HSE06 hybrid DFT predicts that Ga$_3$IrFeTi$_3$ (P$\bar{6}$) has an incompressibility of 161 GPa. PET-OMat-S (machine-learned potential) gives Y4PdZn2Al (R-3m) a formation enthalpy of -0.52 eV/atom. r²SCAN+D3(BJ) predicts that Ti$_2$ZrO$_6$ (Cm) (under 10 GPa pressure) has a lowest q = 0 optical phonon frequency ν$_{opt}$ (minus sign if imaginary) of 128.5 cm⁻¹, a mean electronic dielectric constant ε$_∞$ of 5.426 and a zero-frequency electronic refractive index (directional average) of 2.329. r2SCAN meta-GGA predicts that Pd$_2$LaMgLi (I$\bar{4}$m2) (remark: without LO-TO splitting) has a highest phonon wavenumber at q = 0 (without LO–TO splitting) of 380 cm⁻¹. DFT (PBEsol) gives Zn$_3$BeTe$_4$ (I$\bar{4}$2m) (-1% equibiaxial strain in (001)) a strain-induced change in total energy of 1.267 meV per atom and a ⟨σ$_∥$⟩ (tension positive) of -0.781 GPa. PET-OMAD-S (machine-learned potential) gives AlIn$_2$ScN$_4$ (I$\bar{4}$) an average volume per atom of 13.8 Å³ per atom. r2SCAN meta-GGA predicts that W$_5$Ta (Cmmm) (remark: without LO-TO splitting) has a highest phonon wavenumber at q = 0 (without LO–TO splitting) of 220 cm⁻¹. MACE-MPA-0 (machine-learned potential) gives ZnCd$_2$MgO$_4$ (Pm) an incompressibility of 103 GPa. evGW@r²SCAN predicts that WMo3Te8 (Imm2) (+3% biaxial strain in the (010) plane) has a calculated electronic band gap of 0.87 eV. r2SCAN meta-GGA predicts that Ge3Si7 (Imm2) (on the lattice of Sn3Si7) (remark: without LO-TO splitting) has a highest phonon wavenumber at q = 0 (without LO–TO splitting) of 438 cm⁻¹. In the lab, Ge3Si7 (alloy, Fd-3m) shows a highest zone-centre phonon of 499 cm⁻¹ (film, Raman). HSE06 hybrid DFT gives PbRb$_2$Se$_2$O$_8$ (R$\bar{3}$m) a calculated electronic band gap of 5.27 eV. DFT (PBEsol) gives ZnLi$_2$SiS$_2$Te$_2$ (C2) (remark: doubtful) an average electron effective mass of 0.31 m0. PET-MAD-S 1.6 (machine-learned potential) predicts that AlAg$_5$ (P4/mmm) has a lowest q = 0 optical phonon frequency ν$_{opt}$ (minus sign if imaginary) of 59.68 cm⁻¹. PET-OMAD-S (machine-learned potential) gives ScCuZnAl (F-43m) an isotropic shear modulus μ (Hill approximation) of 44.05 GPa, a Hill Young's modulus E$_H$ of 114.7 GPa, a c$_{11}$ of 128.9 GPa, a c$_{12}$ of 80.63 GPa, a c$_{44}$ of 65.90 GPa and a ν (Hill average) of 0.302. SOGGA gives Zn$_2$Ti$_3$Ge (P4/mmm) a density of states N(E) averaged over approximately E$_F$ ± 0.2 eV of 0.919 states/eV per atom, a DOS spin polarization near E$_F$ of -2.55 % and a maximum site-projected spin moment of 0.100 μB. DFT (PBEsol) predicts that K3Ag3Sb2 (R-3m) has an average volume per atom of 29.9 Å³ per atom.